Computed values

Task: estimate the RS-DDH result for In2GaN3 (R3).
Answer: calculated maximum bandgap in the neighbourhood of the Fermi energy 1.067 eV and calculated E_gap (HOMO-LUMO) 1.067 eV

Q: What does DFT (PBEsol) give for Ba3SrCa4Bi4S2 (Amm2, no. 38) (remark: doubtful)?
A: The harmonic average of the effective mass of holes over crystal directions is 0.365 m₀.

Q: What does r2SCAN meta-GGA give for Cu2HgGeTe4 (Pmn2_1, no. 31)?
A: The E_form is -0.14 eV/atom.

Q: What does DFT (PBEsol) give for a neutral Ga vacancy (site 2 of 2) in ZnGa3Al12 (P4/mmm) (32-atom cell, from the pure elements) (remark: doubtful)?
A: The formation energy E_f is 0.55 eV.

Task: estimate the r2SCAN meta-GGA result for Ga3Al2N2P3 (Cm, no. 8).
Answer: harmonic average of the effective mass of holes over crystal directions 0.409 m₀

Q: What does SOGGA give for Nb2TiMoC4 (I-4m2, no. 119) (remark: doubtful: it includes the strain energy of another functional's geometry)?
A: The E_form is -0.56 eV/atom.

Q: What does r²SCAN+SOC give for an Y2PTe(11-20) slab (P6_3/mmc, no. 194) (6.1 Å thick) (remark: doubtful: it includes the strain energy of another functional's geometry)?
A: The γ_surf is 1.21 J m⁻².

Q: What does r2SCAN meta-GGA give for the neutral Li_i defect in Cd2BiAsO6 (Cmc2_1, no. 36) (40-atom host supercell)?
A: The maximum atomic displacement in the host lattice is 0.637 Å.

Q: What does DFT (PBEsol) give for EuZnIn (Imm2, no. 44)?
A: The magnetization M is 2.33 Bohr magnetons per atom.
In experiments on EuZnIn (alloy, Imma), the saturation moment per atom is 2.333 μB (in a saturating field, 5 K, magnetisation).

Task: estimate the HSE06 hybrid DFT result for PdPt3S8 (C2/m, no. 12) (remark: doubtful: it includes the strain energy of another functional's geometry).
Answer: E_form -0.08 eV/atom

Q: What does r2SCAN meta-GGA give for ordered ZnS0.125Se0.875 (P1, no. 1)?
A: The cell length a is 6.885 Å, the unit-cell edge length b is 7.645 Å and the lattice parameter c is 7.645 Å.

Q: What does HSE06 hybrid DFT give for the neutral V_Al defect in Sc4PdZnAl2 (R-3m, no. 166) (pure-element reservoirs, 32-atom supercell) (remark: doubtful: it includes the strain energy of another functional's geometry)?
A: The formation energy E_f is 1.57 eV.